First-principles data

compound; space group; case; method; calculated bandgap [eV]; observed
trisodium orthovanadate; #186; -; DFT-HSE06; 5.70; -
EuIrGe2; Cmcm; -; DFT-r2SCAN; 0.00; -
Cs5N3Se2; #140; -; DFT-HSE06; 1.92; -
bcc elemental selenium; -; -; DFT-PBE; 0.00; Se (P3121): band gap = 1.74 eV
WVB2; #38; -; DFT-PBE; 0.00; -
CdYbNa2Sb2; #26; -; DFT-HSE06; 0.83; -
Cs3Ca2Br4Cl3; I4/mmm; -; DFT-HSE06; 5.81; -
Mn3Na2F12; #149; -; r2SCAN+U; 1.66; -
Au2CsSb; #180; -; DFT-HSE06; 1.86; -
Cr2LiF6; #163; -; DFT-PBE; 0.00; -
cadmium carbodiimide; #160; -; DFT-HSE06; 3.21; -
Pa2RbCsSe6; #38; -; DFT-HSE06; 2.02; -
PdCs2As2; #63; -; HSEsol; 1.41; -
AuTlSe; #63; -; DFT-HSE06; 0.96; -
Al4MnKRbO9; #8; -; r2SCAN+U; 2.69; -
VTiF6; #225; -; DFT-HSE06; 1.77; -
Au4Mg5Sc; #166; non-spin-polarized; DFT-r2SCAN; 0.00; -
3R beta-cuprous thiocyanate; #160; -; DFT-r2SCAN; 2.39; band gap = 3.6 eV (beta, hexagonal (rhombohedral), powder, UV-visible absorption)
rubidium hexafluorophosphate; #148; -; DFT-HSE06; 10.25; -
ordered Hf0.5Zr0.5Pd; #38; -; DFT-r2SCAN; 0.00; -
RbTeF5; Cmcm; -; DFT-HSE06; 6.89; -
SbAsBr5F3; #1; -; r2SCAN+D4; 1.30; -
GdNaCs2P2; #72; -; DFT-r2SCAN; 1.45; -
LaCuOS; P4/nmm; -; DFT-HSE06; 2.87; band gap = 3.14 eV (tetragonal, direct)
scheelite-type thorium orthogermanate; -; -; DFT-HSE06; 6.12; -
kalsilite (AlKSiO4); #173; -; DD-r2SCANH; 8.93; -
AuCs2As; #63; -; DFT-r2SCAN; 1.10; -
Cu8B24S13; #1; -; r2SCANh; 1.79; -
Ti2N2IBr; Pmm2; -; DFT-HSE06; 0.50; -
zinc aluminum selenide; #25; -; HSEsol; 2.10; ZnAl2Se4 (I-4): band gap = 3.52 eV (13 K, optical energy gap)
BeZnB2O5; #2; -; r2SCAN+rVV10; 4.59; -
two-layer pseudowollastonite (monocalcium silicate); -; -; DFT-HSE06; 6.54; -